Simulation summary

LiAgCl2 (P4/mmm, #123), (110) face, 8.0 Å film / MS2 / calculated smallest direct gap 3.469 eV
VHfS4 (P2/m, #10) / DFT-PBE / net spin moment 0.17 μ_B/atom
CoAgSi4 (R-3m, #166) / DFT-PBEsol / E_f -0.07 eV atom⁻¹
ordered AlP0.5Sb0.5 (Cm, #8) / PET-MAD-S 1.6+D3(BJ) (machine-learned potential) / G_VRH 33.84 GPa / Hill-averaged Young's modulus 86.39 GPa
B2 CoAl, neutral Co vacancy, 32-atom cell / DFT-PBEsol / DOS near E_F (about ±0.4 eV) 0.454 states/eV per atom
ordered In0.5Ga0.5As0.75Sb0.25 (Amm2, #38) / MACE-MPA-0 (machine-learned potential) / G_VRH 22.77 GPa / Hill-averaged Young's modulus 59.36 GPa / polycrystalline Poisson's ratio ν (Hill average) 0.303 / Vickers hardness (empirical model) 3.439 GPa / isotropic aggregate V_P 3.919 km/s / transverse wave speed c_T in a polycrystalline solid 2.082 km/s
Ba3HfNb2O9 (P4/mmm, #123), neutral O vacancy (site 4 of 4), 30-atom cell, from the pure elements / MACE-MPA-0 (machine-learned potential) / E_form 5.78 eV
ordered PtNiGe0.5Si1.5 (Pm, #6), neutral Si vacancy (next to 4 Ni, 2 Pt and 2 Si), 32-atom cell / DFT-PBE / DOS near E_F (about ±0.4 eV) 0.271 states/eV per atom
TaNbN2 (Pmm2), O substituting for N (next to 2 Nb and 4 Ta), 12.5% O / DFT-PBEsol / cell parameter a 2.872 angstrom / b 2.929 angstrom / lattice constant c 5.074 angstrom / ⟨d⟩ from the doped site to its 6 NNs 2.242 angstrom / change in average atomic volume 0.297 %
InS (Pnnm, #58), (010) face, 10.7 Å film / MACE-MPA-0 (machine-learned potential) / surface energy γ 0.64 J/m²
Ca2Pb3Sb3 (P-4m2, #115) / PET-OMat-S (machine-learned potential) / mean atomic volume 29.4 Å³/atom
greenockite (CdS) / Stillinger-Weber (force field) / mean atomic volume 24.8 Å³/atom [experiment: volume 25.12 Å³/atom (diffraction)]
α-quartz GeO2 (P3221), (0001) surface, 5.7 Å film / HSE06@PBE / CBM depth below vacuum 5.51 eV
PtNi2Cu2Al5 (P3m1, #156), (11-20) face, 7.9 Å film / DFT-PBE / DOS near E_F (about ±0.2 eV) 0.389 states/eV per atom
ordered Ba0.5Sr0.5AlAs (Pm, #6), neutral Sr vacancy, 24-atom cell / DFT-PBE / calculated energy of the lowest unoccupied state relative to the highest occupied state 0.000 eV
rock-salt HfN, (001) face, 11.2 Å film / DFT (r2SCAN) / surface energy γ 1.64 J/m²
Ni2Al5 (P63/mmc, #194) / rSCAN / DOS near E_F (about ±0.4 eV) 0.337 states/eV per atom
alpha-SnO, 2D form, 2 layers / PBE+D3 / valence band maximum below the vacuum level 4.51 eV [experiment: SnO (P4/nmm): ionisation energy 4.65 eV (film, p-type, measured in air, photoelectron spectroscopy in air)]
zinc-blende AlP (F-43m), (110) surface, 5.8 Å film / PBE+D3(BJ) / valence band maximum below the vacuum level 5.58 eV
Li4Cl3Br (C2/m), (010) surface, 3.6 Å film / DFT-PBEsol / surface energy γ 0.25 J/m²
Sr2BiNbO6 (I4/m, #87) / DFT-PBEsol / m_h* (harmonic average over directions) 0.424 m_0 / max. Γ phonon freq. (computed cell) 752.7 cm-1
CdHgZnTe3 (Cm, #8), (010) face, 9.2 Å film / DFT-PBE / mean nearest-neighbor separation 2.708 angstrom / distance between the top and bottom atomic planes of the slab 7.426 angstrom / shortest interatomic distance d_min 2.621 angstrom
L12 PtAu3 (Pm-3m) / DFT (r2SCAN) / bulk modulus B 180 GPa
ordered Cd0.5Zn0.5ClBr (Cm, #8), 2D form, 1 layer / PBE+D3(BJ) / cleavage energy E_cl 0.20 J/m²